First-principles data

[TM] M-yttrium tantalate (C2/c, #15): average volume per atom = 12.3 Å³/atom; vs lab value: YTaO4 (P2/c): volume 12.22 Å³/atom (diffraction)
[DFT (PBEsol)] Cu2PS4 (I-42m, #121), +2.4% biaxial strain in the (001) plane, other dimensions held: mean density of states in a window of roughly ±0.2 eV centred on EF = 0.940 states/eV per atom, E(ε) − E(0) = 5.892 meV/atom, mean in-plane stress σ∥ (positive = tensile) = 1.935 GPa
[GW (G0W0@r2SCAN)] Co4P4SeS3 (R3), +1.2% biaxial strain in the (10-10) plane: computed band gap = 1.72 eV
[hybrid DFT (HSE06)] cobalt disilicide (CoSi2) (I4/mcm, #140): average volume per atom = 11.7 Å³/atom; vs lab value: CoSi2 (Fm-3m): volume 12.87 Å³/atom (diffraction)
[SOGGA] RuCo2Ga (Fm-3m, #225), on the lattice of FeCo2Ga: mean density of states in a window of roughly ±0.2 eV centred on EF = 0.924 states/eV per atom, ⟨vF⟩ = 2.506 10⁵ m/s, spin polarization ratio near the Fermi energy = -32.70 %, maximum spin magnetic moment on a single atom = 1.358 Bohr magnetons
[DFT (PBEsol)] Sc4IrZn3 (P4/mmm, #123): average volume per atom = 17.4 Å³/atom
[DFT (PBEsol)] NaYRuH6 (F-43m, #216), -0.8% biaxial strain in the (111) plane (remark: without LO-TO splitting): highest-frequency Γ mode without LO–TO splitting = 1850 cm-1
[DFT (r2SCAN)] tungsten (W), +0.5% uniaxial strain along [111]: average volume per atom = 15.9 Å³/atom; vs lab value: unstrained W (Im-3m): volume 15.85 Å³/atom (diffraction)